| Formula | Space group | Case | Functional | Remark | Result | measured |
|---|---|---|---|---|---|---|
| CuAl2-type FeGe2 | - | at 6 GPa | AM05 | - | mean density of states in a window of roughly ±0.2 eV centred on EF 0.495 states/eV per atom; spin polarisation near the Fermi level -27.79 %; maximum site-projected spin moment 1.190 μ_B | FeGe2 (I4/mcm) at ambient pressure: ordered moment = 1 μB (for Fe, 4.2 K, approximate) |
| Mo2WTa2 | No. 107 | - | PBEsol | - | basal-plane ρλ 7.230 10⁻¹⁶ Ω m²; (ρλ)_c 9.528 10⁻¹⁶ Ω m²; νH 0.317; speed of sound (longitudinal, polycrystalline) 5.182 km s⁻¹; polycrystalline transverse sound velocity 2.682 km s⁻¹; Debye temperature (elastic) 353.4 K | - |
| Ni2RuY3 | No. 123 | - | r2SCAN+rVV10 | - | V/N 19.0 Å^3/atom | - |
| AlSr2BaO | No. 123 | - | r²SCAN | - | (ρλ)_c 29.94 10⁻¹⁶ Ω m² | - |
| super-Cmcm InSb | - | - | r²SCAN | without LO-TO splitting | highest phonon wavenumber at q = 0 (without LO–TO splitting) 159 1/cm | InSb (zinc blende, F-43m): highest zone-centre phonon = 180 cm⁻¹ (Raman spectroscopy) |
| wolframite-type ScNbO4 | P2/c | +2% uniaxial strain along [001], other dimensions held | r²SCAN | - | strain energy Es 4.405 meV/atom; stress along the uniaxial loading direction (positive for tension) 5.997 GPa | - |
| Al5In2As6Sb | No. 160 | -0.75% biaxial strain in the (0001) plane | r²SCAN | without LO-TO splitting | highest phonon wavenumber at q = 0 (without LO–TO splitting) 380 1/cm | - |
| Al2GaPdLa | No. 44 | - | r²SCAN | - | electron-phonon coupling constant λ 0.468; 300 K electron mean free path 6.351 nm | - |
| cinnabar-type HgSe | P3221 | +3% biaxial strain in the (11-20) plane | rVV10 | without LO-TO splitting | highest phonon wavenumber at q = 0 (without LO–TO splitting) 200 1/cm | unstrained HgSe (F-43m): highest zone-centre phonon = 133 cm⁻¹ (90 K, Raman scattering) |
| Al2NaKSi2 | No. 99 | - | r²SCAN | - | length of lattice vector a 4.160 Å; lattice parameter c 8.077 Å; density ρ 2.046 g/cm3; mean NN distance 2.778 Å | - |
| Mo2AlInO8 | No. 164 | - | HSE06 | - | theoretical band-gap energy 4.09 eV | - |
| Sc2SiGeSe6 | No. 146 | - | PET-OMAD-S+D3(BJ) (machine-learned potential) | - | Hill-averaged shear modulus GH 27.47 GPa; polycrystalline Young's modulus (Hill) 67.37 GPa; maximum phonon frequency at Γ (simulation cell) 454.0 1/cm; ΔE_mix vs. R-3 ScSiSe3 and R-3 ScGeSe3 1.137 meV/atom; νH 0.226 | - |
| AuTa | No. 123 | - | WC | - | mean density of states in a window of roughly ±0.2 eV centred on EF 0.705 states/eV per atom; average vF 6.062 10⁵ m/s | - |
| SnHf3O8 | No. 215 | - | LDA | - | V/N 10.6 Å^3/atom | - |
| BeCdSi2As4 | I-4 | - | PBEsol | doubtful | CBM effective mass 0.24 m0 | - |
| Al5In2As4Sb3 | No. 160 | - | N12 | - | lowest optical phonon frequency at Γ (imaginary shown as negative) 26.33 1/cm | - |
| B4P3N | No. 44 | +2% biaxial strain in the (010) plane | DD-RSH-CAM | - | theoretical lowest direct band-gap energy E_dir 1.261 eV | - |
| TlNa2KBr3Cl | No. 6 | - | PET-OMat-S+D3(BJ) (machine-learned potential) | - | Hill-averaged shear modulus GH 10.11 GPa; polycrystalline Young's modulus (Hill) 26.02 GPa; maximum phonon frequency at Γ (simulation cell) 175.4 1/cm; ΔE_mix vs. P2/m KNa2TlCl4 and P2/m KNa2TlBr4 3.726 meV/atom; νH 0.287; speed of sound (longitudinal, polycrystalline) 2.924 km s⁻¹ | - |
| InScS3 | No. 11 | +1.5% uniaxial strain along [010] | rVV10 | - | theoretical lowest direct band-gap energy E_dir 1.523 eV | - |
| PtRhAl2 | Fm-3m | - | TM | - | V/N 13.7 Å^3/atom | - |
| LaMnSbO6 | P312 | -3% biaxial strain in the (10-10) plane, other dimensions held | LDA | - | net magnetic moment μ 0.33 Bohr magnetons per atom | - |
| CsRbH2Se2 | Pm | - | HSE06 | - | CBM effective mass 0.36 m0 | - |
| Ni2InSn | P-6m2 | - | MACE-MPA-0 (machine-learned potential) | - | maximum phonon frequency at Γ (simulation cell) 208.4 1/cm; ΔE_mix vs. P63/mmc NiSn and P63/mmc NiIn 3.137 meV/atom | - |
| Ga2STe2 | No. 9 | - | r²SCAN | - | CBM effective mass 0.34 m0 | - |